FeB-type MnB in Pnma was studied in PW91, where its magnetization M equals 0.92 μB/atom. Measurements on it find a saturation moment per atom of 0.93 μB (VSM).
wurtzite AlSb (ε_biax = -0.75% in the (0001) plane) was studied in PBE0, where its computed E_g equals 2.33 eV. Experiment gives unstrained AlSb (cubic, F-43m) a band gap of 1.62 eV (298 K).
Within r²SCAN+D4, gray antimony (Sb) ((11-20) plane strained biaxially by +2.25%, remaining dimensions unchanged) is found to have a computed E_g of 0.00 eV. Experimentally, unstrained Sb (amorphous) has a band gap of 0.1 eV.
Within PBE, TiVO4 in P21/c (-2.4% uniaxial strain along [100]) is found to have a lattice parameter a of 5.326 Å, a lattice constant b of 4.681 Å, a cell length c of 5.413 Å, a ρ_calc of 4.396 g cm⁻³, a mean nearest-neighbour distance of 1.923 Å and a shortest O–neighbor distance in the first coordination shell of 1.907 Å.
Within PET-OMAD-S (machine-learned potential), WMo3N4 in P2/m (+2.4% biaxial strain in the (010) plane) is found to have a V/N of 10.1 Å³ per atom.
Within PBEsol, C14 Os2Y (ε_biax = -1.5% in the (0001) plane) is found to have a density of electronic states g(E) within roughly 0.4 eV on either side of the Fermi level of 0.837 states/eV per atom and a direction-averaged in-plane stress σ_ip (positive for tension) of -5.576 GPa.
Within PBEsol, cubic O2Zr in Fm-3m is found to have a computed minimum direct band gap of 3.696 eV. Experimentally, O2Zr (monoclinic, P21/c) has a smallest direct gap of 5.3 eV (electron energy loss spectroscopy).
F3La2Lu2N3 in Pm was studied in r2SCAN, where its computed E_g equals 1.56 eV.
Within PBE+D3(BJ), CsCuF2 in R-3m is found to have an effective mass of electrons of 0.58 m0.
Within mBJ, rutile F2Mg in P4_2/mnm ((001) plane strained biaxially by -3.6%, remaining dimensions unchanged) is found to have a computed minimum direct band gap of 11.31 eV. In the lab, unstrained F2Mg (P42/mnm) shows a band gap of 12.0 eV.
Within LDA, HfTa2Nb2N5 in Amm2 is found to have a density of electronic states g(E) within roughly 0.4 eV on either side of the Fermi level of 0.358 states/eV per atom.
Within PBE, KGdIr2S6 in P4/mmm is found to have a V/N of 20.5 Å³ per atom.
Within AM05, NiW2 in Fm-3m is found to have a V/N of 15.4 Å³ per atom.
Within revPBE, Sr2HfSiO6 in P4/mmm (at 5 GPa) (remark: doubtful) is found to have a harmonic mean of the directional hole effective masses of 1.287 m0.
CInY3 in Pm-3m (ε_biax = -1.2% in the (110) plane) was studied in r2SCAN, where its V/N equals 23.4 Å³ per atom.
Within PBEsol, Al5P4Sb in I-4 is found to have a V/N of 22.0 Å³ per atom.
MoS4W in Pm (ε_biax = +2.25% in the (001) plane) was studied in rev-vdW-DF2, where its effective mass of electrons equals 0.56 m0.
Within LDA, a freestanding sheet of S3Se3Zr2 (under an in-plane biaxial strain of +2%) is found to have a mean nearest-neighbour distance of 2.408 Å, a vertical distance between the top and bottom atoms of 6.083 Å, a shortest Se–neighbor distance in the first coordination shell of 2.241 Å and a maximum first-shell Se–neighbour separation r_max of 2.815 Å.
Within PBE, ISb2Se8 in I422 is found to have a V/N of 30.4 Å³ per atom.
Within PET-OMat-S (machine-learned potential), NbO4Ti in Cmmm (+2% [001] uniaxial strain) is found to have a strain-induced change in total energy of 3.920 meV atom⁻¹ and a σ (uniaxial, tension positive) of 5.262 GPa.
Within LDA, K2AgBr3 in P-3m1 is found to have a C13 of 25.20 GPa, a C33 of 36.19 GPa, a C44 of 19.29 GPa, a ν_H of 0.348, an aggregate compressional wave velocity V_P of 3.246 km/s and a speed of sound (shear waves, polycrystal) of 1.566 km/s.
Within PBEsol, perovskite-type NbO3Rb in Amm2 (ε_biax = -3% in the (001) plane) is found to have a lattice parameter a of 3.865 Å, a lattice constant b of 5.620 Å, a cell length c of 5.946 Å, a ρ_calc of 5.822 g cm⁻³, a mean nearest-neighbour distance of 2.062 Å and a shortest O–neighbor distance in the first coordination shell of 1.862 Å. Experiment gives NbO3Rb (orthorhombic perovskite, Amm2) a = 3.994, b = 5.822, c = 5.865 Å (single crystal, 293 K, single-crystal XRD, on the paper's own axes).
Within PBE, As3GaIn2 in I-4m2 is found to have an incompressibility of 52 GPa.
TiGe3O8 in C2/m (on the lattice of SnGe3O8) was studied in HSEsol, where its computed minimum direct band gap equals 3.341 eV.
Within r2SCAN, defect chalcopyrite Ga2Se4Zn is found to have a ρ_calc of 5.107 g cm⁻³, a mean nearest-neighbour distance of 2.428 Å, a lattice parameter a of 5.566 Å, a cell length c of 10.93 Å and a mean bond length between the Zn site and its 4 nearest neighbours of 2.466 Å. When Ga2Se4Zn (I-4) is measured, the density is 5.21 g/cm³ (defect chalcopyrite, structure uncertain) and a = 5.496, c = 10.99 Å (defect chalcopyrite, 298 K, structure uncertain).
rock salt AsLa in Fm-3m (ε_biax = +1.5% in the (001) plane) was studied in PBE, where its V/N equals 30.5 Å³ per atom. Experimentally, unstrained AsLa (Fm-3m) has a volume of 28.72 Å³/atom (diffraction).
rock-salt AgCl in Fm-3m was studied in PBE, where its enthalpy of formation equals -0.44 eV/atom. When it is measured, the formation enthalpy is -127 kJ/mol (cubic, 298 K).
Within PET-OMAD-S (machine-learned potential), HfZrN2 in C2/m (+2% uniaxial strain along [100]) is found to have a strain-induced change in total energy of 3.879 meV atom⁻¹ and a σ (uniaxial, tension positive) of 5.225 GPa.
alpha-quartz O2Si (ε_biax = +2% in the (0001) plane) was studied in r²SCAN+D3(BJ)-ATM, where its static dielectric constant κ equals 4.4. Measurements on unstrained O2Si (hexagonal, P3121) find a static permittivity of 4.5 (at 1 MHz).
Pb2ZrTiO6 in P4mm was studied in PBEsol, where its lattice parameter a equals 5.629 Å, its cell length c equals 4.264 Å, its ρ_calc equals 7.982 g cm⁻³, its mean nearest-neighbour distance equals 2.037 Å, its shortest O–neighbor distance in the first coordination shell equals 1.753 Å and its maximum first-shell O–neighbour separation r_max equals 2.084 Å.
CoNi2Si6 in P-3m1 (strained +2.25% in shear between [1-100] and [0001]) was studied in r2SCAN, where its computed E_g equals 0.00 eV.
rutile F2Ni in P4_2/mnm was studied in PBE, where its lattice parameter a equals 4.720 Å, its cell length c equals 3.095 Å, its ρ_calc equals 4.656 g cm⁻³ and its mean nearest-neighbour distance equals 2.024 Å. Experimentally, it has a = 4.65, c = 3.08 Å (rutile) and a density of 4.7 g/cm³ (298 K).